First-principles data

- VSnS4 (vanadium tin sulfide) (space group #74), neutral Sn antisite on the vanadium site, 36-atom cell: HSE06 net spin moment of the cell 5.024 μB, largest spin moment on one atom 1.763 μB
- VFe2S4 (vanadium iron sulfide) (space group #6): SCAN+rVV10 (remark: doubtful: it includes the strain energy of another functional's geometry) energy of mixing from V3S4 and Fe3S4 in the P63/m structure 29.19 meV/atom
- MoVS3Se (space group Cm): r2SCAN+D3(BJ) lattice constant a 25.01 Å, lattice constant b 3.202 Å, lattice constant c 5.560 Å, density 4.917 g/cm³, mean distance to the nearest neighbour 2.374 Å, β of the conventional cell 102.3 °
- GaAl2P2Sb (space group Cm), (010) surface, 6.0 Å film: HSE06 calculated band gap 0.95 eV
- MgY2HfO6 (magnesium yttrium hafnium oxide) (space group #14): MACE-MPA-0 (machine-learned potential) lowest optical phonon at the zone centre (negative if imaginary) 75.31 cm⁻¹
- tungstia (WO3) (space group #113), Au incorporated on the W sublattice, 25% Au: r2SCAN lattice constant a 7.562 Å, lattice constant c 3.915 Å, mean distance from the doped site to its 6 nearest neighbours 1.965 Å, change in volume per atom 0.337 %
- BaCaCdAsBi (space group #36): PBEsol energy of formation -0.87 eV/atom
- BaRuZnP (barium ruthenium zinc phosphide) (space group #129): PBEsol calculated band gap 0.00 eV
- stannous sulfide (SnS) (space group #36), isolated sheet, 2 layers: r2SCAN calculated band gap 1.65 eV; vs measured: SnS (Pnma): optical gap = 1.81 eV (film, 2 layers, 0.8 nm, optical absorbance)
- V-Pd compound VPd (space group #123): SevenNet-l3i5 (machine-learned potential) shear modulus (Hill average) 48.84 GPa, Young's modulus (Hill average) 135.2 GPa, elastic constant C11 327.3 GPa, elastic constant C12 95.19 GPa, elastic constant C13 151.3 GPa, elastic constant C33 302.3 GPa
- TiAg2Al, (110) film, about 8 Å thick: WC (remark: doubtful) density of states within about 0.2 eV of the Fermi level 0.740 states/eV per atom, spin polarisation near the Fermi level 21.65 %
- Ni7Ge (nickel germanide) (space group #187): PBEsol energy of formation -0.13 eV/atom
- Pb7Se2Te5 (space group P-1), Sn substituting for Pb (site 1 of 4), 1 in 14: PET-OMat-S (machine-learned potential) substitution energy 0.24 eV
- Rh-Cu-Al compound RhCu3Al6 (space group #156), (11-20) facet, 4.1 Å film: PBEsol density of states within about 0.2 eV of the Fermi level 0.483 states/eV per atom
- HfZrO (space group P21/c): HSE06 density of states within about 0.4 eV of the Fermi level 0.240 states/eV per atom
- TaNi4P2 (tantalum nickel phosphide) (space group #136), (001) facet, 3.5 Å film: r2SCAN+rVV10 work function 4.83 eV
- Zn5SeTe4 (space group Cm): BEEF-vdW calculated band gap 1.13 eV
- Ba-Ag-Zn compound BaAg5Zn2 (space group #71), (010) facet, 7.6 Å film: PBEsol surface energy 0.87 J/m2
- CaLa4Se5 (calcium lanthanum selenide) (space group #87), neutral native Ca interstitial, 30-atom cell, from the pure elements: PET-MAD-S 1.6 (machine-learned potential) defect formation energy 4.13 eV
- CdZn2O3 (cadmium zinc oxide) (space group #6), N incorporated on the O sublattice (site 4 of 6), 16.7% N: HSE06 calculated widest gap near the Fermi level 0.234 eV, calculated gap between filled and empty levels 0.000 eV
- LaAuCu2, (11-20) film, about 9 Å thick (on the ordered crystal's own axes), with Zn for the outermost Au: EV93 (remark: doubtful) density of states within about 0.2 eV of the Fermi level 0.779 states/eV per atom
- Y-Co-Ga compound YCoGa (space group #157), Al incorporated on the Ga sublattice, 1 in 9: BEEF-vdW (remark: doubtful: the cells may differ in a second way, such as a distortion that only some of them made, so their differences needn't come from the stated change) density of states within about 0.4 eV of the Fermi level 0.803 states/eV per atom
- Sb2SSe2 (space group R-3m), sheet, 1 layer: LDA electron affinity 5.16 eV
- Ta-Nb-Rh compound TaNb14Rh (space group #123), neutral Nb-site vacancy (site 5 of 5), 32-atom cell: HSE06 density of states within about 0.4 eV of the Fermi level 0.895 states/eV per atom